DFT results

AgZn2InS4 (I-42m)
functional: the study of doping limits (r2SCAN+rVV10, against HSE06's band edges)
n-type Fermi-level pinning position below the conduction band edge: 0.649 eV
p-type dopability limit above the valence band edge: 0.67 eV

Ti4CN(1 1 -1) (P21/c)
functional: RPA, on RPBE's structures
CO adsorption energy (RPA): -2.27 eV

cuspidine-type Gd4Ga2O9
functional: an estimate of Ce³⁺'s light (PBEsol ΔSCF and a learned potential's force constants, scaled to measurement)
estimated Ce³⁺ 5d→4f emission energy: 2.94 eV

BaTiN2 (P4/nmm)
functional: r2SCAN
total magnetic moment per atom: 0.00 μB per atom

Mg2Ir3Si (R-3m)
functional: r2SCAN
total magnetic moment per atom: 0.00 μB per atom

Tb(SeO3)Br(0 1 0) (Pnma)
functional: band alignment in G0W0 (on r2SCAN's bands)
remark: 4f levels left out
G0W0 ionization potential of the most stable surface: 9.02 eV
one-shot GW electron affinity at the most stable facet: 2.12 eV

NiRh3(1 1 2) (I4/mmm)
functional: PBEsol
E_surf: 2.36 J m⁻²

AgBi3 (R-3m)
functional: r2SCAN+rVV10
mean atomic volume: 29.2 Å³ per atom

La2MoN3(1 1 0) (Immm)
functional: r2SCAN
workfunction: 2.91 eV

CaSiTeO6 (P312)
functional: HSE06
calculated smallest direct gap: 5.91 eV
calculated band gap with SOC: 5.64 eV
density ρ: 4.55 g/cm3
E_compound − E_competing phases: 14 meV atom⁻¹

BaAl2Ti2O8 (C2/c)
functional: r2SCAN
density ρ: 3.29 g/cm3
E_compound − E_competing phases: 63 meV atom⁻¹
energy of cohesion: 6.47 eV per atom

LiPd2Cu5 (Pbam)
functional: r2SCAN
shear modulus G: 51 GPa
elastic modulus: 135 GPa

TlHgCl3(1 0 1) (Pnma)
functional: r2SCAN+rVV10
E_surf: 0.32 J m⁻²

CaFe4O6 (Cmcm)
functional: r2SCAN
calculated bandgap: 0.64 eV

Ni2Co3O8 (Imm2)
functional: r2SCAN
remark: the magnetic order is undecided
maximum local moment m_max: 2.39 μ_B
magnetization: 0.00 T
energy of the lowest non-ferromagnetic order relative to the ferromagnetic state: -1 meV per magnetic atom

Ag2CdSiTe4 (I-4)
functional: r2SCAN+rVV10
enthalpy of formation: -0.19 eV per atom